zinc telluride ZnTe (F$\bar{4}$3m)
functional: DFT-PBEsol
volume per atom: 27.9 Å³ per atom
measured: volume = 28.22 Å³/atom (diffraction)

intermetallic Ti$_2$WAl$_3$ (P2/m)
functional: r2SCAN+SOC
volume per atom: 15.6 Å³ per atom

ZrSi$_3$C$_4$ (P$\bar{4}$m2)
functional: mBEEF
volume per atom: 11.6 Å³ per atom

barium aluminum gallium oxide BaAlGaO$_4$ (Cc)
functional: DFT-PBEsol
volume per atom: 15.1 Å³ per atom

Rb$_3$Bi$_3$Te$_2$SSe$_3$ (Cm)
functional: DFT (r2SCAN)
volume per atom: 34.0 Å³ per atom

barium magnesium cadmium oxide Ba$_3$Mg$_2$CdO$_6$ (C2)
functional: DFT-PBEsol
volume per atom: 17.4 Å³ per atom

Cd3ZnSe3Te (Cm), -0.75% uniaxial strain along [100]
functional: DFT-PBEsol
volume per atom: 28.0 Å³ per atom

face-centered cubic Ir, (111) in-plane biaxial strain of +0.8%
functional: vdW-DF2
volume per atom: 16.0 Å³ per atom
measured: unstrained Ir (Fm-3m): volume = 14.15 Å³/atom (diffraction)